{"compound": "Hf2NbIn intermetallic", "space_group": "Cmcm", "method": "r2SCAN+rVV10", "enthalpy of formation [eV per atom]": -0.2}
{"compound": "scandium sulfide Sc5S6", "space_group": "C2/m", "system": "(10-1) facet", "method": "r2SCAN", "electron work function [eV]": 3.2}
{"compound": "Y4Ni3Ge", "space_group": "Pmm2", "method": "r2SCAN", "mean formation energy of a set of vacancies [eV]": 1.62}
{"compound": "GdHg2 intermetallic", "space_group": "P6/mmm", "method": "r2SCAN", "enthalpy of formation [eV per atom]": -0.5}
{"compound": "2H-CuGaO2", "space_group": "P63/mmc", "method": "r2SCAN", "bulk modulus B0 [GPa]": 175, "expt.": "CuGaO2 (delafossite, R-3m): bulk modulus 202 GPa (powder)"}
{"compound": "Ag2HgSiSe4", "space_group": "I-42m", "method": "LAK", "computed Eg,dir − Eg (LAK) [eV]": 0.08}
{"compound": "ZrTi3 intermetallic", "space_group": "P63/mmc", "system": "(11-20) facet", "method": "PBEsol", "surface energy [J m⁻²]": 2.1}
{"compound": "scandium tungsten carbide Sc2WC2", "space_group": "C2/c", "method": "a learned potential, at 300 K with vibrations, on a structure that the potential relaxed and DFT didn't", "vibrationally corrected equilibrium volume at 300 K (machine learning interatomic potential) [Å³/atom]": 13.84}
{"compound": "wakefieldite (VYO4)", "system": "ion: Cu, by: interstitial, directions: 1", "method": "a search for hops corrected in HSE06 (with a learned potential, which alone relaxed some or all structures)", "HSE06 migration barrier of interstitial Cu along the lowest-energy path [eV]": 0.054}
{"compound": "vanadium germanide VGe2", "space_group": "P6222", "system": "(10-10) facet", "method": "r2SCAN", "surface energy [J m⁻²]": 1.3}
{"compound": "Ta40Ge24C", "space_group": "Imm2", "system": "NM calculation", "method": "r2SCAN", "enthalpy of formation [eV per atom]": -0.4}
{"compound": "iron germanide Fe5Ge", "space_group": "P-3m1", "method": "r2SCAN+rVV10", "atomic volume [Å³/atom]": 12}
{"compound": "Nb3C2", "space_group": "R-3m", "system": "neutral C vacancy", "method": "r2SCAN", "change in net spin moment caused by a single vacancy [μB]": 0.00}
{"compound": "Hg5Te4S", "space_group": "R3m", "method": "r2SCAN+rVV10", "enthalpy of formation [eV per atom]": -0.1}
{"compound": "Hf4NbN5", "space_group": "R3m", "method": "r2SCAN", "ρ_calc [g/cc]": 12.75, "energy above the convex hull of competing phases [meV atom⁻¹]": 58, "crystal binding energy relative to isolated atoms [eV per atom]": 7.33, "Fermi-level density of states [per eV per atom]": 0.21}
{"compound": "Zr4IrCu intermetallic", "space_group": "I422", "system": "(100) facet", "method": "r2SCAN", "electron work function [eV]": 3.7}